DFT results

When GaAl3O6 (R3) (-1% uniaxial strain along [11-20]) is calculated with DFT (PBEsol), the computed E$_{gap}$ is 4.82 eV. Measurements on GaAl3O6 (alloy, R-3c) find a band gap of 7.88 eV (film, XPS energy-loss onset).
We ran DFT (PBEsol) on LuPb$_2$TaO$_6$ (#123) (remark: doubtful) and found that its conduction-band effective mass is 0.46 m₀.
We ran PBE+D3(BJ) on In$_3$GaTeSe$_3$ (#156) (shear strain of +0.75% between the [11-20] and [1-100] directions) and found that its average nearest-neighbor distance is 2.648 Å, its distance from tellurium to the closest atom in its first coordination shell is 2.798 Å and its largest Te–ligand distance in the first coordination shell is 2.799 Å.
When ReVS₂Se₂ (P3m1, trigonal) (at 1.5 GPa) is calculated with r2SCAN+rVV10, the density of states within about 0.2 eV of the Fermi energy is 0.868 states/eV per atom.
We ran HSE06@PBE on InGaAl₂N₄ (Pm) (-1% biaxial strain in the (001) plane) and found that its computed E$_{gap}$ is 2.75 eV.
We ran MACE-MPA-0 (machine-learned potential) on HfZrW$_4$ (#216) and found that its V/N is 18.7 Å^3/atom.
When anti-NiAs-type NbN (-2% isotropic strain within the (10-10) plane) is calculated with SCAN, the density of states within about 0.2 eV of the Fermi energy is 0.173 states/eV per atom, the average electron speed at the Fermi level is 5.141 10⁵ m/s, the total energy per atom referenced to zero strain is 18.54 meV atom⁻¹ and the half-trace of the in-plane stress tensor (compression negative) is -14.80 GPa.
We ran DFT (PBE) on a two-dimensional crystal of Mo$_2$SeS$_3$ (isotropic in-plane strain of +1.6%) and found that its total energy per atom referenced to zero strain is 7.289 meV atom⁻¹ and its mean in-plane 2D stress (positive = tensile) is 2.355 N/m.
When PtCo (#166) (same cell size and shape as RuCo) is calculated with optB86b-vdW, the density of states within about 0.4 eV of the Fermi energy is 1.426 states/eV per atom and the maximum site-projected spin moment is 1.655 Bohr magnetons. As measured, unstrained PtCo (P4/mmm) has an ordered moment of 1.7 μB (powder, for Co, neutron diffraction).
When Hf$_2$SnSiO$_8$ (#119) (under uniaxial strain of +2.4% in the [110] direction) is calculated with DFT (PBE), the V/N is 12.3 Å^3/atom.
When Lu$_2$InGaO$_6$ (#164) is calculated with DFT (PBE), the reciprocal of the direction-averaged inverse hole effective mass is 0.503 m₀.
When Ga$_3$InO$_6$ (#146) is calculated with DFT (PBE), the density ρ is 6.435 g/cc, the average nearest-neighbor distance is 1.978 Å, the length of lattice vector a is 5.197 Å, the lattice parameter c is 13.90 Å and the average distance from the In site to its 6 nearest neighbors is 2.201 Å.
When Sn$_2$GeTe$_3$ (#164) is calculated with PET-OMat-S (machine-learned potential), the ΔH$_f$ is -0.22 eV/atom.
When Ti$_2$CN (#25) is calculated with AM05, the computed E$_{gap}$ is 0.00 eV.
When ScAlO3 (R-3c) is calculated with PW91, the V/N is 9.7 Å^3/atom. Experiment gives ScAlO3 (Pnma) a volume of 9.30 Å³/atom (diffraction).
We ran DFT (PBEsol) on ScInO$_2$Se (#10) and found that its distance from scandium to the closest atom in its first coordination shell is 1.991 Å and its largest Sc–ligand distance in the first coordination shell is 1.991 Å.